Simulation summary

We ran GGA-PBEsol on ZnCu2GeTe3Se (Cm) (P1 configuration, 50% heteroatomic pairs) and found that its theoretical energy gap is 0.00 eV.
When In2GaN3 (Imm2) is calculated with TASK, the theoretical energy gap is 0.84 eV.
When chalcopyrite-type zinc germanium diphosphide ([110] axis strained uniaxially by +3%) is calculated with PBEsol+U, the theoretical energy gap is 1.07 eV. As measured, unstrained ZnGeP2 (I-42d) has a band gap of 2.05 eV (experimental pseudodirect gap quoted from Landolt-Börnstein).
When cadmium tin diphosphide chalcopyrite (-2% biaxial strain parallel to (100)) is calculated with HSE, the theoretical energy gap is 1.25 eV. As measured, unstrained CdSnP2 (chalcopyrite, I-42d) has a band gap of 1.17 eV (298 K, direct).
We ran GGA-PBEsol on tungsten digermanide (I4/mmm) (+1.2% biaxial strain parallel to (001)) and found that its theoretical energy gap is 0.00 eV.
When NiUSb (P6_3/mmc) is calculated with HSE, the theoretical energy gap is 0.00 eV.
We ran WC on BiLuO4 (P2_1/c) and found that its theoretical energy gap is 1.04 eV.
When elemental selenium (C222_1) ([100] axis strained uniaxially by +1%) is calculated with GW (G₀W₀@PBE), the theoretical energy gap is 1.50 eV. As measured, unstrained Se (P3121) has a band gap of 1.79 eV.